With r2SCAN+D3(BJ), we obtain for monoclinic strontium metavanadate(010) (C2/m) (3.6 Å film) an ionization energy of 7.29 eV.
Calculations on tetragonal potassium manganese trichloride(100) (P4/mbm) (6.9 Å film) with BLYP (remark: not the ground state) yield an ionization energy of 4.70 eV.
Calculations on trigonal BiCsF₆Hg(112̄0) (P312) (12.5 Å film) with DFT (PBEsol) yield an ionization energy of 6.66 eV.
Calculations on tetragonal CsKS(100) (P4/nmm) (12.6 Å film) with HSEsol yield an ionization energy of 3.49 eV.
With HSE06@PBE, we obtain for rhombohedral ClCsO₃(112̄0) (R3m) (12.7 Å film) an ionization energy of 7.38 eV.
With r2SCAN+rVV10, we obtain for hexagonal BiFS(112̄0) (P6₃mc) (8.1 Å film) an ionization energy of 5.72 eV.
Calculations on a freestanding sheet of monoclinic Hf₃SSe₉Zr₂ (Cm) (1 layer) with HSE12 yield an ionization energy of 6.33 eV.
With DFT-LDA, we obtain for the (11-20) surface of Na4AgI5 (R-3m) (6.7 Å film) an ionization energy of 4.85 eV.
Calculations on anatase titanium(IV) oxide(101) (I4₁/amd) (10.5 Å film) with HSE12s yield an ionization energy of 8.86 eV. As measured, it has an ionisation energy of 8.07 eV ((101) face, photoelectron spectroscopy).
With HLE17, we obtain for monoclinic AsCdCs₂H(100) (P2₁/m) (21.7 Å film) an ionization energy of 2.68 eV.
Calculations on orthorhombic SSnTe(110) (Imma) (5.5 Å film) with DFT (PBEsol) yield an ionization energy of 4.75 eV.
Calculations on orthorhombic AsIn₂P(100) (Pmn2₁) (10.6 Å film) with hybrid DFT (HSE06) yield an ionization energy of 5.42 eV.
Calculations on tetragonal stannous sulfide(100) (I4/m) (5.5 Å film) with r2SCAN+rVV10 yield an ionization energy of 5.07 eV. Measurements on SnS (orthorhombic (GeS-type, Pnma)) find an ionisation energy of 4.87 eV ((100) face, XPS secondary cut-off).
Calculations on the (11-20) surface of Cd5S4Se (R-3m) (7.7 Å film) with r2SCAN+D4 yield an ionization energy of 5.33 eV.
Calculations on orthorhombic Mg₃S₂Se(100) (Immm) (5.6 Å film) with DFT (r2SCAN) yield an ionization energy of 4.83 eV.
With DFT (r2SCAN), we obtain for the (110) surface of GaAsO4 (C2221) (15.0 Å film) an ionization energy of 8.94 eV.
With hybrid DFT (HSE06), we obtain for orthorhombic HfS₃SeSn(110) (Imm2) (15.6 Å film) an ionization energy of 6.64 eV.
With DFT (PBEsol), we obtain for triclinic CuNbO₃(010) (P1̄) (13.5 Å film) an ionization energy of 5.39 eV.
Calculations on rock-salt lead polonide(001) (9.9 Å film) with hybrid DFT (HSE06) yield an ionization energy of 4.69 eV.
Calculations on rhombohedral CdSeTe₄Zn₄(112̄0) (R3m) (6.4 Å film) with DFT-LDA yield an ionization energy of 5.47 eV.
With hybrid DFT (HSE06), we obtain for a freestanding sheet of HgSe₂Te an ionization energy of 5.89 eV.
With HISS, we obtain for the (100) surface of AlB2N2P (I-4m2) (5.9 Å film) (remark: doubtful: the cells may differ in a second way, such as a distortion that only some of them made, so their differences needn't come from the stated change) an ionization energy of 5.51 eV.
Calculations on the (010) surface of MgAgCl3 (P21/m) (13.0 Å film) with HISS yield an ionization energy of 7.95 eV.
Calculations on orthorhombic Al₂BP₃(100) (Imm2) (9.0 Å film) with DFT-LDA yield an ionization energy of 5.69 eV.
With DFT-LDA, we obtain for the (010) surface of YWN3 (Pmc21) (11.8 Å film) an ionization energy of 5.35 eV.
With SCAN+rVV10, we obtain for delta-lithium metaaluminate(110) (9.6 Å film) an ionization energy of 6.00 eV.
With EV93, we obtain for the (010) surface of Sc2GaAlN4 (C2/m) (6.1 Å film) an ionization energy of 3.48 eV.
With DFT (r2SCAN), we obtain for the (010) surface of CdSnZnO3 (P21/m) (6.6 Å film) an ionization energy of 5.07 eV.
With DFT (PBEsol), we obtain for orthorhombic BaCaSn(001) (Pnma) (9.6 Å film) an ionization energy of 2.43 eV.
Calculations on monoclinic HgSSe₃Zn₃(010) (Cm) (8.0 Å film) with DFT-LDA yield an ionization energy of 5.92 eV.
Calculations on a freestanding sheet of Bi₅S₃SbTe₆ with DFT (r2SCAN) (remark: doubtful) yield an ionization energy of 5.42 eV.
Calculations on tetragonal BaBiFS₂(100) (P4/nmm) (10.3 Å film) with hybrid DFT (HSE06) yield an ionization energy of 4.74 eV.